DFT results

| crystal | space group | case | theory | Pourbaix decomposition energy at pH 7 and 0 V [eV per atom] | fraction of atoms, not counting oxygen and hydrogen, that pass into solution or the gas phase at pH 7 and a potential of 0 V [%] | volume ratio of oxygen-containing solid products to the parent phase at pH 7 and 0 V |
|---|---|---|---|---|---|---|
| tetragonal CoGa$_{5}$Ti | P4/mmm, #123 | pH: 7 | a Pourbaix diagram (r2SCAN, with tabulated energies of ions and oxides) | 1.37 | 7 | 1.7 |
| orthorhombic Ge$_{2}$Mo$_{3}$Si$_{10}$W$_{3}$ | Cmmm, #65 | pH: 7 | a Pourbaix diagram (r2SCAN, with tabulated energies of ions and oxides) | 2.26 | 83 | 0.4 |
| cubic Cu$_{4}$In$_{3}$SnZr$_{4}$ | P-43m, #215 | pH: 7 | a Pourbaix diagram (r2SCAN, with tabulated energies of ions and oxides) | 1.82 | 0.00 | 1.5 |